Simulation summary

crystal & space group & theory & average volume per atom [Å³ per atom] & lab value \\
\hline
hcp gold & - & DFT (LDA) & 17 & volume 17.77 Å³/atom (diffraction) \\
Sn2ZrTiO6 & #99 & DFT (LDA) & 13 & - \\